Computed values

Formula & Symmetry & Method & Result & measured \\
\hline
PbLaBiO$_6$ & P312 & hybrid DFT (HSE06) & calculated minimum direct band gap 3.15 eV & - \\
Cs$_2$Au$_2$SnS$_4$ & Fddd & hybrid DFT (HSE06) & calculated minimum direct band gap 3.10 eV; calculated band gap in the presence of spin-orbit coupling 2.87 eV & - \\
CdSnTe$_2$ & R3m & HSE06+D3 & calculated minimum direct band gap 1.40 eV; calculated band gap in the presence of spin-orbit coupling 0.97 eV; ρ$_{calc}$ 6.11 g/cm³; energy above the convex hull of competing phases 92 meV/atom & - \\
AlSi$_2$B$_2$O$_5$N$_2$(OH) & C2 & DFT (r2SCAN) & calculated minimum direct band gap 5.03 eV & - \\
Sr$_3$WO$_6$ & P2$_1$/c & hybrid DFT (HSE06) & calculated minimum direct band gap 4.74 eV; calculated band gap in the presence of spin-orbit coupling 4.50 eV & - \\
Cd$_4$PoTe$_3$ & I$\bar{4}$2m & hybrid DFT (HSE06) & calculated minimum direct band gap 1.20 eV & - \\
PbGeTeO$_6$ & P312 & hybrid DFT (HSE06) & calculated minimum direct band gap 3.83 eV; calculated band gap in the presence of spin-orbit coupling 3.33 eV & - \\
Cd3BeO4 & P-43n & hybrid DFT (HSE06) & calculated minimum direct band gap 1.43 eV & - \\
KHf2N3 & I4/mmm & DFT (PBEsol) & calculated minimum direct band gap 1.32 eV; calculated band gap in the presence of spin-orbit coupling 1.22 eV & - \\
YBi$_3$O$_6$ & R3m & HSE06+D3 & calculated minimum direct band gap 2.40 eV; calculated band gap in the presence of spin-orbit coupling 2.18 eV; ρ$_{calc}$ 8.12 g/cm³; energy above the convex hull of competing phases 117 meV/atom & - \\
GeSe & Cc & hybrid DFT (HSE06) & calculated minimum direct band gap 1.09 eV & GeSe (Pnma): smallest direct gap = 1.15 eV (single crystal, room-temperature absorption) \\
CsCdAlTe$_3$ & C222$_1$ & hybrid DFT (HSE06) & calculated minimum direct band gap 2.74 eV; calculated band gap in the presence of spin-orbit coupling 2.39 eV & - \\